Simulation summary

crystal	space group	case	experimental value	theory	remark	computed electronic band gap [eV]
AsGa$_4$P$_2$Sb	I-42m	-	-	DFT-HSE06	-	1.36
CaIn$_6$MgSc$_4$	C2/m	-	-	HISS	-	0.00
RbSnInBr4Cl2	C2	-	-	evGW0@r2SCAN	-	4.30
Hf2TiSe5S	Cm	-	-	HSE06+D3(BJ)	-	0.75
Ge$_2$Os$_3$Sc$_3$Si	P-62m	-	-	WC	-	0.00
Sc2Co2MnRuGe4	C222	-	-	rMS-RPBEl	not the ground state	0.00
Al$_2$Te$_5$	I4/m	-	-	PBEsol+D3(BJ)	-	1.18
AgLuSSe	R-3m	-	-	DFT-HSE06	-	2.26
CuZn$_3$	I4/mmm	-	-	HSE03+SOC	-	0.00
CrNbRuTa	P4mm	-	-	DFT-PBEsol	-	0.00
Sc6Si2GeSe3	C2/m	-	-	HSEsol	-	0.00
AsBa$_2$I	R-3m	-	-	DFT (LDA)	-	1.17
Pb$_3$Se$_2$Sn$_2$Te$_3$	R3m	-2.4% strain applied along the [1-100] axis	-	TASK	-	0.65
Cl$_4$Cs$_2$InTl	P2/m	lattice parameters set to Cs$_2$TlInBr$_4$ values	-	DFT-HSE06	-	4.05
rutile SnO2	P42/mnm	+2.4% uniaxial strain along [100]	unstrained SnO2 (rutile, P42/mnm): band gap 3.7 eV	TASK	-	2.67
Cs2AgBiBr6	Fm-3m	at 1 GPa	Cs2AgBiBr6 (cubic double perovskite, Fm-3m) at ambient pressure: band gap 2.22 eV (powder, UV-Vis absorption)	HSE06@PBE	-	2.08
CdInKMgS$_2$Se$_2$	C2	-	-	GW (G0W0 from r2SCAN)	-	2.89
Al$_2$Au$_4$ScTi	P4/mmm	-	-	DFT-HSE06	-	0.00
Cd5ZnSTe5	P3m1	-	-	DD-RSH-CAM	-	1.41
PdPt$_3$Si$_4$Ti$_2$Zr$_2$	Fmm2	-	-	DFT-HSE06	-	1.49
Al$_2$In$_2$P$_3$Sb	R3m	+2% biaxial strain parallel to (11-20)	-	rMGGAC	doubtful: the run may have ended in a false, metastable or unconverged electronic or spin state	1.30
Ir$_2$MgSn$_2$	P-3m1	-0.75% biaxial strain parallel to (11-20)	-	HISS+SOC	-	0.00
9R-zinc sulphide	R3m	-	ZnS (phase not stated): band gap 3.68 eV (bulk, approximate value)	DSH	-	3.94
ScRh2Si2	Fmmm	-	-	DFT-HSE06	-	0.00
AsPd$_2$Te	P-6m2	-	-	SCAN	-	0.00
Ag$_2$Br$_6$Ru	Fm-3m	-	-	DFT-r2SCAN	not the ground state	0.00
Ti3Sn	Cmcm	-	-	MS-PBEl	-	0.00
Cd$_4$PbSTe$_4$	R3m	lattice parameters set to Cd$_4$HgSTe$_4$ values	-	DFT-HSE06	-	1.34
AlInLi$_2$S$_2$Se$_2$	P1	-	-	DFT-HSE06	-	3.52
F$_4$La$_2$S$_2$Sr	I4/mmm	+1% (001) biaxial strain, out-of-plane dimension fixed	-	evGW@r2SCAN	-	4.52
AgAl$_4$Au$_4$Sr$_2$Zn	C2/m	pressure: 0.5 GPa	-	DFT-HSE06	-	0.00
Ga$_2$LaLuZr	I-4m2	pressure: 2 GPa	-	DFT-HSE06	-	0.00